- Ti5Mo4Co (P4/mmm, no. 123): r²SCAN computed E_gap 0.00 eV
- Hf2Cu2AlSiAs2 (P-4m2): PET-OMat-S (machine-learned potential) arithmetic mean of the Voigt and Reuss shear moduli 53.46 GPa, E_VRH 139.6 GPa, elastic modulus C11 188.3 GPa, elastic modulus C12 110.1 GPa, elastic modulus C13 87.07 GPa, elastic modulus C33 148.4 GPa
- Ta2W5 (R-3m): PET-MAD-S 1.6 (machine-learned potential) formation energy -0.07 eV atom⁻¹
- CaZnCdTeO6 (R3, no. 146): LDA computed E_gap 2.02 eV
- Al2STe2 (Imm2, no. 44): r²SCAN S-wave velocity of the polycrystalline material 2.153 km s⁻¹, Debye temperature derived from elastic moduli 229.2 K
- C5H5N3O (P-1, no. 2), at 8 GPa: r2SCAN+D3(BJ) a-axis lattice constant 4.705 Å, b-axis lattice constant 5.357 Å, unit cell dimension c 8.939 Å, D_calc 1.998 g/cm³, mean nearest-neighbor separation 1.142 Å, min. N–1NN distance 1.010 Å [lab value: C5H5N3O (P-1): a = 5.216, b = 5.723, c = 9.926 Å (295 K, high-resolution powder X-ray diffraction, on the paper's own axes)]
- Zr3Au2 (I4/mmm, no. 139): PET-MAD-S 1.6 (machine-learned potential) lowest optical phonon frequency at Γ (imaginary shown as negative) 77.79 cm^-1
- PdCu5Sn2 (Pmm2, no. 25): LDA (remark: doubtful: it includes the strain energy of another functional's geometry) formation energy -0.11 eV atom⁻¹